DFT results

## Ba$_{4}$Li$_{8}$SnBiAs$_{6}$ (I-42m)
DFT-PBEsol results
volume: 22.5 Å³ per atom

## Ca2Ta2O7 (Fd-3m), -1% uniaxial strain along [110]
DFT (r2SCAN) results
volume: 12.9 Å³ per atom
measured: unstrained Ca2Ta2O7 (Fd-3m): volume 12.67 Å³/atom (diffraction)